First-principles data

formula  symmetry  system  experiment  functional  result
BeIn2Se4  I-4  -  -  G0W0 with spin-orbit coupling  calculated band gap 2.46 eV
SrSn3Se4  Pm  -  -  r2SCAN+rVV10  density 5.69 g/cm³; energy above competing phases 31 meV/atom; cohesive energy 3.82 eV/atom
RuPt2  Immm  -  -  r2SCAN  shear modulus 111 GPa; Young's modulus 294 GPa
Pd6SnBi2  I4mm  -  -  r2SCAN  density 11.23 g/cm³; energy above competing phases 23 meV/atom; cohesive energy 3.96 eV/atom; states at Fermi level 0.37 per eV per atom
Ta24W7Bi  Fm-3m  -  -  r2SCAN  bulk modulus 219 GPa
chalcopyrite ZnGeP2  I-42d  indium at the zinc position (In(Zn))  -  the study of a defect (r2SCAN, against HSE06's band edges)  defect's formation energy in mid-gap, under the growth that favours it 0.41 eV
half-Heusler ZrNiSn  F-43m  -  smallest direct gap 1.0 eV (half-Heusler, single crystal, optical reflectivity with Kramers-Kronig analysis), band gap 0.66 eV (half-Heusler, single crystal, ARPES)  HSE06  calculated least direct gap 1.23 eV; calculated band gap with spin-orbit coupling 0.59 eV
La2CoGaO6  R-3  (11-20) surface  -  band alignment (HSE06, as a correction to r2SCAN+rVV10)  limiting barrier from InP by HSE06 0.60 eV; barrier for holes from InP by HSE06 at the most stable face 1.69 eV; barrier for electrons from InP by HSE06 at the most stable face 0.60 eV
In2Se2S  R3m  -  -  r2SCAN  energy of formation -0.71 eV/atom
Sc2Hf2N3  C2/m  -  -  r2SCAN+rVV10  calculated band gap 0.00 eV
Na6Sr18FeRu5O36  P-3  -  -  r2SCAN  energy of formation -2.44 eV/atom
LaZnSbO  P4/nmm  -  -  HSE06  calculated least direct gap 0.61 eV; calculated band gap with spin-orbit coupling 0.37 eV; density 6.61 g/cm³; energy above competing phases -68 meV/atom
Ag2HgGeSe4  I-42m  -  -  HSE06+D3  calculated band gap 0.60 eV
CuHg2AlTe4  Pmn21  -  -  HSE06+D3  energy of formation -0.29 eV/atom
Rb2TiTeO6  R3  -  -  r2SCAN  energy of formation -2.10 eV/atom
NaYP2O7  P21  -  -  r2SCAN  volume 13.9 Å³/atom
chernovite-(Y) (YAsO4)  -  neutral oxygen monovacancy (V(O))  -  r2SCAN with the RPA's correction  energy of a vacancy of the most electronegative element with the RPA's correction 3.32 eV
Sc3MgAl  Cmcm  -  -  r2SCAN  density 2.84 g/cm³; energy above competing phases 16 meV/atom; cohesive energy 3.70 eV/atom; states at Fermi level 0.68 per eV per atom
PbSnO2  Pmmn  -  -  HSE06  calculated band gap 0.54 eV
HgSnBi2  Pmmn  (0 1 1) surface  -  r2SCAN+rVV10  surface energy 0.51 J/m2
Pd5PtSi  P4/mmm  (1 0 0) surface  -  r2SCAN  surface energy 1.63 J/m2
Sc3CO2  Immm  -  -  r2SCAN  density 4.28 g/cm³; energy above competing phases -47 meV/atom; cohesive energy 6.79 eV/atom; states at Fermi level 0.22 per eV per atom
Zr5RuSb3  P63/mcm  -  -  PBEsol  shear modulus 43 GPa; Young's modulus 115 GPa
Co3Pb5Ge  C2/m  -  -  r2SCAN  density 10.46 g/cm³; energy above competing phases 289 meV/atom; cohesive energy 3.31 eV/atom; states at Fermi level 0.24 per eV per atom
NaBiS2  R-3m  (10-17) surface  -  r2SCAN+rVV10  surface energy 0.50 J/m2
Cu3TaTe4  I-42m  -  -  r2SCAN+rVV10  volume 26.6 Å³/atom
Ca2HgN  P63/mmc  (10-10) surface  -  r2SCAN  work function 2.30 eV
NaGeN  P63mc  neutral nitrogen monovacancy (V(N))  -  r2SCAN  change of the net moment by a vacancy 1 μB
PbBi16O19(SO3)7  P1  (1 -1 0) surface  -  r2SCAN  surface energy 0.33 J/m2
Pt4Te3I4  P-1  -  -  HSE06+D3  net moment 0.00 μB/atom
HfSnTe4  Cmc21  -  -  HSE06  calculated least direct gap 0.54 eV
BaMg5Hg2  Immm  -  -  r2SCAN  calculated band gap 0.00 eV